First-principles data

| Formula | Space group | Case | Theory | Remark | Result | expt. |
|---|---|---|---|---|---|---|
| ZnTe | - | Cd atom occupying a Zn lattice site (Cd_Zn), substituted fraction x = 1/16 | HSE06@PBE | - | computed largest gap near E_F 2.156 eV; computed HOMO-LUMO energy gap ΔE_HL 2.156 eV | undoped ZnTe (F-43m): band gap = 2.26 eV |
| ZrNCl | - | free-standing 2D crystal | PBE0@PBE | - | computed largest gap near E_F 3.863 eV; computed HOMO-LUMO energy gap ΔE_HL 3.863 eV | - |
| Tl3AsSe3 | R3m, rhombohedral | neutral Se vacancy defect (Vac_Se), supercell of 28 atoms | PBE0 | - | computed largest gap near E_F 1.664 eV; computed HOMO-LUMO energy gap ΔE_HL 1.664 eV | undoped Tl3AsSe3 (R3m): band gap = 1.3 eV |
| cuprite (Cu2O) | - | - | r2SCAN+rVV10 | - | computed largest gap near E_F 0.768 eV; computed HOMO-LUMO energy gap ΔE_HL 0.768 eV | band gap = 2.2 eV (cuprite) |
| GeTiO3 | - | free-standing 2D crystal | HSE03 | - | computed largest gap near E_F 2.492 eV; computed HOMO-LUMO energy gap ΔE_HL 2.492 eV | - |
| Ge2N2O | Cmc21, orthorhombic | - | PBEsol+D3(BJ) | - | computed largest gap near E_F 2.414 eV; computed HOMO-LUMO energy gap ΔE_HL 2.414 eV | - |
| MgZnSe2 | R-3m, rhombohedral | neutral Zn vacancy defect (Vac_Zn), supercell of 28 atoms | LDA | - | computed largest gap near E_F 0.835 eV; computed HOMO-LUMO energy gap ΔE_HL 0.000 eV | - |
| wurtzite MgTe | P63mc, hexagonal | neutral Te vacancy defect (Vac_Te), supercell of 36 atoms | HSE06 | - | computed largest gap near E_F 1.990 eV; computed HOMO-LUMO energy gap ΔE_HL 1.990 eV | undoped MgTe (β, wurtzite, P63mc): band gap = 3.49 eV (direct) |
| MgSn2Br6 | P-31m, trigonal | - | PBEsol | - | computed largest gap near E_F 1.568 eV; computed HOMO-LUMO energy gap ΔE_HL 1.568 eV | - |
| Ge2SiN4 | Cc | - | HSE06 | - | computed largest gap near E_F 4.039 eV; computed HOMO-LUMO energy gap ΔE_HL 4.039 eV | - |
| Hf3Si3N8 | R3, rhombohedral | neutral H at an interstitial site (H_i), supercell of 28 atoms | PBEsol | - | computed largest gap near E_F 2.679 eV; computed HOMO-LUMO energy gap ΔE_HL 0.000 eV | - |
| BaCd2P2 | P-3m1, trigonal | Ge atom occupying a P lattice site (Ge_P), substituted fraction x = 1/12 | revTPSS | - | computed largest gap near E_F 0.612 eV; computed HOMO-LUMO energy gap ΔE_HL 0.000 eV | undoped BaCd2P2 (P-3m1): band gap = 1.46 eV (powder, photoluminescence) |
| Cd4SeTe3 | R3m, rhombohedral | - | PBEsol | - | computed largest gap near E_F 0.300 eV; computed HOMO-LUMO energy gap ΔE_HL 0.300 eV | - |
| WMoO6 | P4mm, tetragonal | neutral W vacancy defect (Vac_W), supercell of 32 atoms | PBEsol | - | computed largest gap near E_F 1.001 eV; computed HOMO-LUMO energy gap ΔE_HL 0.000 eV | - |
| B4 MgO | - | - | HSE06 | - | computed largest gap near E_F 5.095 eV; computed HOMO-LUMO energy gap ΔE_HL 5.095 eV | MgO (Fm-3m): band gap = 7.8 eV (direct) |
| stishovite (SiO2) | P42/mnm | - | HSE06 | - | computed largest gap near E_F 7.649 eV; computed HOMO-LUMO energy gap ΔE_HL 7.649 eV | optical gap = 8.75 eV (single crystal, 290 K, optical absorption threshold) |
| ScAl3N4 | Pm, monoclinic | - | HSE06 | - | computed largest gap near E_F 4.951 eV; computed HOMO-LUMO energy gap ΔE_HL 4.951 eV | - |
| ScB7N8 | Cm | neutral N vacancy (site 7 of 8), 48-atom cell | PBE+D2 | doubtful | computed largest gap near E_F 0.422 eV | - |
| MgZn2Te3 | P-4m2 | - | HSE06 | - | computed largest gap near E_F 2.441 eV; computed HOMO-LUMO energy gap ΔE_HL 2.441 eV | - |
| cotunnite-type CaH2 | Pnma, orthorhombic | neutral F at an interstitial site (F_i), supercell of 24 atoms | PBE0 | doubtful | computed largest gap near E_F 1.934 eV; computed HOMO-LUMO energy gap ΔE_HL 1.934 eV; cell spin magnetic moment 1 Bohr magnetons; largest atomic spin magnetic moment 0.128 Bohr magnetons | - |
| Se | P3121, trigonal | neutral Cu at an interstitial site (Cu_i), supercell of 27 atoms | SCAN | - | computed largest gap near E_F 0.320 eV; computed HOMO-LUMO energy gap ΔE_HL 0.000 eV | undoped Se (P3121): band gap = 1.8 eV (0 K) |
| La4Se3O4 | Amm2, orthorhombic | neutral Se vacancy defect (Vac_Se) (5-fold site), supercell of 33 atoms | HSE06@PBE | - | computed largest gap near E_F 1.635 eV; computed HOMO-LUMO energy gap ΔE_HL 1.635 eV | undoped La4Se3O4 (Amm2): band gap = 1.89 eV (diffuse reflectance) |
| InGa3Te2Se2 | P3m1, trigonal | neutral Se vacancy defect (Vac_Se) (site 2 of 2), supercell of 32 atoms | HSE06@PBE | doubtful: the cell, or its vacuum, may be too small for this result | computed largest gap near E_F 0.778 eV; computed HOMO-LUMO energy gap ΔE_HL 0.778 eV | - |
| NbWReS6 | - | neutral S vacancy defect (Vac_S) (next to 2 Nb and 1 W) in a sheet, supercell of 27 atoms | PBE | - | computed largest gap near E_F 1.040 eV; computed HOMO-LUMO energy gap ΔE_HL 1.040 eV | - |
| SiC | P3m1, trigonal | B atom occupying a C lattice site (B_C) (site 3 of 5), 5% B doping | PW91 | - | computed largest gap near E_F 1.182 eV; computed HOMO-LUMO energy gap ΔE_HL 0.000 eV | undoped SiC (α (hexagonal), P63mc): band gap = 3.0 eV |
| MgHfSi2O7 | C2, monoclinic | Au atom occupying a Mg lattice site (Au_Mg), substituted fraction x = 1/4 | HSE06 | - | computed largest gap near E_F 2.541 eV; computed HOMO-LUMO energy gap ΔE_HL 2.459 eV; cell spin magnetic moment 1 Bohr magnetons; largest atomic spin magnetic moment 0.561 Bohr magnetons | - |
| Sc2InAlN4 | Pmm2 | Ga substituting for Al, 1 in 4 | LDA | - | computed largest gap near E_F 1.212 eV; computed HOMO-LUMO energy gap ΔE_HL 1.212 eV | - |
| cubic perovskite CsCdF3 | Pm-3m | Hg substituting for Cd, 1 in 8 | PBE | - | computed largest gap near E_F 2.595 eV; computed HOMO-LUMO energy gap ΔE_HL 2.595 eV | - |
| GaAlN2 | P3m1, trigonal | - | HSE06@PBE | - | computed largest gap near E_F 3.991 eV; computed HOMO-LUMO energy gap ΔE_HL 3.991 eV | - |
| Sb4S3SeTe2 | - | neutral Te-on-Sb antisite (site 1 of 4) in a sheet, 20-atom cell | r2SCAN+D3(BJ) | - | computed largest gap near E_F 0.431 eV; computed HOMO-LUMO energy gap ΔE_HL 0.000 eV | - |
| wurtzite CdS | P63mc | neutral S vacancy, under -1.6% of biaxial strain in the (0001) plane, 36-atom cell | PBE | - | computed largest gap near E_F 1.574 eV; computed HOMO-LUMO energy gap ΔE_HL 1.574 eV | undoped CdS (P63mc): band gap = 2.45 eV (298 K) |
| TiS3 | P21/m, monoclinic | - | rev-vdW-DF2 | - | computed largest gap near E_F 0.259 eV; computed HOMO-LUMO energy gap ΔE_HL 0.259 eV | band gap = 1.3 eV |